r²SCAN with independent particles and HSE06's gap gives Ga3Nb3Si2O13 (P-62m) an IPA optical dielectric constant of 5.24, a theoretical maximum solar cell efficiency for a film 500 nm thick of 10.8 % and a linear absorption coefficient at a wavelength of 589 nm of 0.00 per μm.

r²SCAN+rVV10 gives Cs2SnGeI6 (Amm2) a theoretical Eg (direct) of 0.39 eV. Experiment gives Cs2SnGeI6 (alloy, R3m) a band gap of 1.5 eV (film, optical absorption).

DFT (r2SCAN) gives CH2 (Pnma) an enthalpy of formation of -0.18 eV atom⁻¹.

hybrid DFT (HSE06) predicts that SrLu2Po4 (P2/m) has a theoretical Eg (direct) of 1.07 eV.

DFT (r2SCAN) gives Hf4Nb3Pt (P4/mmm) a volume of 19.3 Å³ per atom.

DFT (r2SCAN) predicts that PbLuCuSe3 (Cmcm) has a r2SCAN high-frequency relative permittivity of 10.37.

DFT (r2SCAN) gives Cs2BiReO6 (R3m) an electronic contribution to the dielectric constant of 3.12, a lowest zone-center optical phonon frequency of -25 cm⁻¹ and an ω_max(Γ) with LO–TO splitting of 914 cm⁻¹.

r²SCAN, static, by perturbation theory gives Li2ZnGeTe4 (I-4) a powder-averaged static SHG coefficient of 74.86 pm/V and a maximum co-polarised NLO coefficient d in the static limit of 102.28 pm/V.

hybrid DFT (HSE06) predicts that zinc-blende MgSe (F-43m) has a theoretical band gap of 3.67 eV. Experimentally, MgSe (F-43m) has a band gap of 4.0 eV (zincblende).

DFT (r2SCAN) gives TeS2 (P-3m1) an enthalpy of formation of 0.11 eV atom⁻¹.

DFT (r2SCAN) gives PbNb5Se8 (C2/m) a density of 7.31 g/cm^3, a formation energy with respect to competing phases of 87 meV per atom, a cohesive energy of the solid of 4.84 eV atom⁻¹ and a density of states at the Fermi level of 0.33 per eV per atom.

DFT (r2SCAN) predicts that Zr2NiPt5 (P4/mmm) has a density of 16.02 g/cm^3, a formation energy with respect to competing phases of 10 meV per atom, a cohesive energy of the solid of 6.56 eV atom⁻¹ and a density of states at the Fermi level of 0.11 per eV per atom.

r²SCAN+rVV10 predicts that SeBr2Cl2 (I-42m) has a theoretical band gap of 2.61 eV.

DFT (r2SCAN) gives MgCdSi2As4 (I-4) an electronic contribution to the dielectric constant of 9.90.

r²SCAN, averaged at 300 K gives delafossite AuAlO2 (R-3m) a mean hole effective mass mh* of 0.55 m_0.

DFT (r2SCAN) gives PdGeO3 (Pmma) a magnetization M of 0.00 μB/atom.

DFT (r2SCAN) predicts that Th2ScSi6 (P6/mmm) has a highest zone-centre vibrational wavenumber excluding the longitudinal-optical (LO) shift of 456 cm⁻¹, a frequency of the lowest-lying optical mode of 33 cm⁻¹ and a frequency ω for in-phase motion of scandium and its periodic copies of 117 cm⁻¹.

r²SCAN+rVV10 predicts that ordered Cs0.5Na0.5As (C222_1) has a density of 3.91 g/cm^3, a formation energy with respect to competing phases of 2 meV per atom and a cohesive energy of the solid of 2.58 eV atom⁻¹.

r²SCAN+rVV10 predicts that RbInGe (P6_3/mmc) has a density of 4.44 g/cm^3, a formation energy with respect to competing phases of 21 meV per atom, a cohesive energy of the solid of 2.73 eV atom⁻¹ and a density of states at the Fermi level of 0.01 per eV per atom.

Boltzmann equation in PET-MAD (on a structure that the potential relaxed and DFT didn't) gives RuGe2 (C2/m) (temperature: 300) a phonon MFP at 50% of cumulative κL at 300 K from the Boltzmann transport equation with an MLIP of 23.9 nm.

r²SCAN+rVV10 gives ordered As2Te1.5S1.5 (Pc) a density of 4.77 g/cm^3, a formation energy with respect to competing phases of 16 meV per atom and a cohesive energy of the solid of 2.98 eV atom⁻¹.

r²SCAN+rVV10 predicts that TlPaOCl4 (C2/m) has an enthalpy of formation of -2.30 eV atom⁻¹.

DFT (r2SCAN) gives YAuSi (P-6m2) an electrical resistivity due to phonon scattering at 300 K in the direction of highest conductivity, calculated with r²SCAN of 29.58 uOhm cm, a ratio of the largest to the smallest principal resistivity calculated with r2SCAN of 1.28, a phonon contribution to the resistivity at 77 K (Ziman formula, r2SCAN meta-GGA) of 5.62 uOhm cm, a temperature coefficient of resistivity (TCR) due to electron-phonon scattering at 300 K, calculated with r2SCAN of 0.36 % per K, a Drude mean free time of electrons at 300 K from the r2SCAN functional of 7.4 fs and a Drude plasma frequency calculated with r2SCAN of 4.56 eV.

DFT (r2SCAN) gives SrAgH3 (Pm-3m) an enthalpy of formation of -0.28 eV atom⁻¹.